First-principles data

Fe3Pd [P4/mmm] / r²SCAN / cell volume per atom: 13 A^3/atom [expt.: Fe3Pd (Pm-3m): volume 13.91 Å³/atom (diffraction)]
GaCrO3 (10-14) [R32] / r2SCAN+U / surface energy γ: 1.9 J m-2
HgZn5O6 [P31m] / DD-RSH-CAM with spin-orbit coupling / calculated band gap E_g: 2.3 eV
NiAlCr4Te8 [F-43m] / r²SCAN / highest magnetic moment on any atom: 3.20 μB / volume magnetization μ_0M: 0.36 T / magnitude of the spin polarisation P at the Fermi energy: 80 % / energy of the lowest non-ferromagnetic order relative to the ferromagnetic state: 8 meV per magnetic atom